First-principles data

Within DFT-PBE, Ag2ClBr (Imma, No. 74) ((001) plane strained biaxially by +3.6%) is found to have an E_strain of 6.140 meV per atom and a half-trace of the in-plane stress tensor (compression negative) of 1.271 GPa. Within DFT-PBE, rock salt yttrium monoselenide (under an applied pressure of 1 GPa) is found to have a calculated band gap of 0.00 eV. In the lab, YSe (Fm-3m) at ambient pressure shows a band gap of 0 eV (a metal, no gap). In2GaN3 (P-3m1, No. 164) was studied in DFT (LDA), where its lowest zone-center optical phonon frequency (negative if imaginary) equals 109.6 cm⁻¹. YP (Fm-3m) was studied in PET-OMat-S (machine-learned potential), where its bulk elastic modulus equals 82 GPa. Ga3Al5N8 (P3m1, No. 156) (P3m1 chemical order, 38% hetero-pairs) was studied in PET-MAD-S 1.6 (machine-learned potential), where its mean atomic volume equals 10.8 Å3/atom. ScSb2FeO6 (R3m, No. 160) was studied in WC, where its magnetic moment per atom equals 0.50 Bohr magnetons per atom. Within SevenNet-0 (machine-learned potential), MgZnIn4N4F4 (F-43m, No. 216) is found to have a bulk elastic modulus of 83 GPa. Hf9WCr3P (P6_3/mmc, No. 194) was studied in DFT-PBE, where its ΔH_f equals -0.22 eV per atom. Within PET-OMAD-S (machine-learned potential), NbMoN2 (P-3m1, No. 164) is found to have a mean atomic volume of 10.2 Å3/atom. Cd2SeTe (R3m, No. 160) was studied in PBE+D4 (remark: without LO-TO splitting), where its ω_max(Γ) equals 175 cm⁻¹. Within PBE+D3(BJ), 3R-MoSSe (R3m, No. 160) ((0001) plane strained biaxially by -3%) is found to have a lowest zone-center optical phonon frequency (negative if imaginary) of 208.7 cm⁻¹. Within DFT-PBE, niobium phosphide (I4_1md, No. 109) (remark: without LO-TO splitting) is found to have an ω_max(Γ) of 383 cm⁻¹. As measured, it has a highest zone-centre phonon of 389.2 cm⁻¹ (non-centrosymmetric body-centred tetragonal (NbAs type), single crystal, 300 K, polarized micro-Raman). Within DFT-PBEsol, MnFeF4 (Cmmm) is found to have a ΔH_f of -2.06 eV per atom. HfSnSi2O8 (I-4m2, No. 119) ((001) plane strained biaxially by -0.5%) was studied in MACE-MPA-0 (machine-learned potential), where its E_strain equals 0.589 meV per atom and its half-trace of the in-plane stress tensor (compression negative) equals -1.742 GPa. Y2GeSiO7 (Cm, No. 8) was studied in SevenNet-l3i5+D3(BJ) (machine-learned potential), where its mean atomic volume equals 13.7 Å3/atom. Hf2TiGeO8 (P2, No. 3) ([001] axis strained uniaxially by +1.5%) was studied in DFT-PBE, where its calculated direct gap E_g,dir equals 3.011 eV. Within PBE+D3(BJ), Al3As2Sb (I-4m2, No. 119) is found to have a bulk elastic modulus of 66 GPa. Within DFT-r2SCAN, Ag2PdSn (Pm) (-1.5% biaxial strain in the (100) plane) is found to have a longest Sn–X distance (X = first-shell neighbor) of 3.410 Å and an ε_⊥ (normal to the (100) plane) of 2.833 %. KY2AgO4 (C2/m, No. 12) was studied in DFT-PBEsol, where its lattice parameter a equals 11.78 Å, its unit-cell edge length b equals 3.428 Å, its c equals 5.967 Å, its ρ equals 5.443 g/cm^3, its mean nearest-neighbour (NN) spacing equals 2.350 Å and its angle between the a and c axes of the conventional cell equals 100.2 degrees. Within r2SCAN+rVV10, CdMgS2 (P3m1, No. 156) is found to have a lowest zone-center optical phonon frequency (negative if imaginary) of 62.10 cm⁻¹. Within SevenNet-0 (machine-learned potential), W3Sb7 (Im-3m, No. 229) is found to have a bulk elastic modulus of 121 GPa. Pb2HfTiO6 (Fm-3m) (-1.5% biaxial strain in the (001) plane) was studied in DFT-PBEsol, where its mean atomic volume equals 12.7 Å3/atom. vanadium dioxide (Fm-3m, No. 225) (under an applied pressure of 6 GPa) was studied in optB88-vdW, where its mean atomic volume equals 8.7 Å3/atom. Experimentally, VO2 (P21/c) at ambient pressure has a volume of 9.84 Å³/atom (diffraction). Within PBE+U, Li2Gd2FeGa8 (I4/mmm, No. 139) is found to have a maximum spin magnetic moment on a single atom of 6.940 μ_B. An ultrathin sheet of NbMoS4 was studied in GFN1-xTB (tight binding), where its electronic density of states near the Fermi level (within about 0.2 eV) equals 0.849 states/eV per atom. stannite Cu2MnSnS4 (I-42m) (-1.5% biaxial strain in the (100) plane) was studied in DFT-PBE, where its mean atomic volume equals 20.5 Å3/atom. Within DFT-PBEsol, Ag2In (P6_3/mmc, No. 194) is found to have a mean atomic volume of 18.8 Å3/atom. Within WC, hafnium germanate (Cmmm, No. 65) is found to have a calculated band gap of 1.32 eV. Mg3SSeTe (P3m1, No. 156) was studied in DFT-PBE, where its electron effective mass m* equals 0.22 m₀. ScAlN2 (P4/mmm, No. 123) ((100) plane strained biaxially by +1.6%, remaining dimensions unchanged) was studied in r2SCAN+D3(BJ), where its E_strain equals 9.313 meV per atom and its half-trace of the in-plane stress tensor (compression negative) equals 9.108 GPa. Within PBE+D3(BJ), WMoS2Te2 (P-6m2, No. 187) is found to have a mean atomic volume of 20.4 Å3/atom. Within DFT-PBEsol, GaAl2 (I4/mmm, No. 139) ([100] axis strained uniaxially by -1.6%) (remark: doubtful: the k-mesh, or the interpolation on it, may be too coarse) is found to have an electronic density of states near the Fermi level (within about 0.2 eV) of 0.345 states/eV per atom, an average electron speed at the Fermi level of 13.22 10⁵ m/s, an E_strain of 1.492 meV per atom and a tension-positive uniaxial stress of -1.554 GPa.